At the rev-vdW-DF2 level, ZrReS2Te2 (P-6m2) (at a pressure of 2 GPa) shows a V/N of 21.7 Å³/atom.
According to PBE, PbSn4Te5 (I4/mmm) (+1% uniaxial deformation along [100]) has a V/N of 34.1 Å³/atom.
According to MACE-MPA-0 (machine-learned potential), In3AlN4 (R3m) has a V/N of 14.7 Å³/atom.
At the PBE level, In5PAs4 (I-4m2) shows a V/N of 29.0 Å³/atom.
At the PET-OMAD-S (machine-learned potential) level, BaAgAs (P6_3/mmc) shows a V/N of 26.9 Å³/atom. In experiments on it, the volume is 27.32 Å³/atom (diffraction).
At the MACE-MPA-0 (machine-learned potential) level, Pb3SnRu2O9 (P4/mmm) shows a V/N of 13.3 Å³/atom.
According to r²SCAN, Nb3CN2 (Amm2) has a V/N of 11.7 Å³/atom.
According to rVV10, CuO (P4/nmm) has a V/N of 12.1 Å³/atom. Experimentally, CuO (C2/c) has a volume of 10.13 Å³/atom (diffraction).
According to PBE+D3, Zn4SSe3 (Cm) (Cm-type order, 46% pairs of dissimilar atoms) has a V/N of 22.0 Å³/atom.
According to r²SCAN, PdPtSi2 (Pmn2_1) has a V/N of 14.9 Å³/atom.
According to GFN1-xTB (tight binding), TiC (P3m1) has a V/N of 11.2 Å³/atom. Experiment gives TiC (Fm-3m) a volume of 10.13 Å³/atom (diffraction).
According to PET-OMAD-S (machine-learned potential), Sc6YN7 (R-3m) has a V/N of 11.6 Å³/atom.
At the Stillinger-Weber (force field) level, CdZnSSe (Pmm2) (under biaxial strain of -1% in the (010) plane) shows a V/N of 23.4 Å³/atom.
At the CHGNet 0.3.0 (machine-learned potential) level, Mg14AlGa (Amm2) shows a V/N of 22.0 Å³/atom.
According to PBEsol, HfZr2TiO8 (Cm) (-3.6% uniaxial deformation along [100]) has a V/N of 13.2 Å³/atom.
According to rev-vdW-DF2, WO2 (R3m) has a V/N of 11.3 Å³/atom. Measurements on WO2 (P21/c) find a volume of 11.09 Å³/atom (diffraction).
At the PBE+D3(BJ) level, Hg6PAs (P-6m2) shows a V/N of 22.2 Å³/atom.
According to rigid-ion Morse (force field), SrAl2ZrO6 (R32) (at a pressure of 12 GPa) has a V/N of 9.8 Å³/atom.
At the PBEsol level, Ag3Cu4Al5 (Cmm2) (at a pressure of 5 GPa) shows a V/N of 14.3 Å³/atom.
At the SevenNet-0 (machine-learned potential) level, K3TaNb2O9 (Cm) shows a V/N of 13.5 Å³/atom.
According to PBEsol, NaKNiF4 (I4mm) has a V/N of 13.8 Å³/atom.
According to vdW-DF-cx, NiAg2Cu4 (I4mm) (at 12 GPa) has a V/N of 12.1 Å³/atom.
At the PBE level, ferroelectric LiNbO3 shows a V/N of 10.9 Å³/atom. In the lab, it shows a volume of 10.63 Å³/atom (293 K, diffraction).
At the PET-OMAD-S (machine-learned potential) level, CsGeI3 (R3m) shows a V/N of 40.7 Å³/atom. As measured, it has a volume of 42.79 Å³/atom (293 K, diffraction).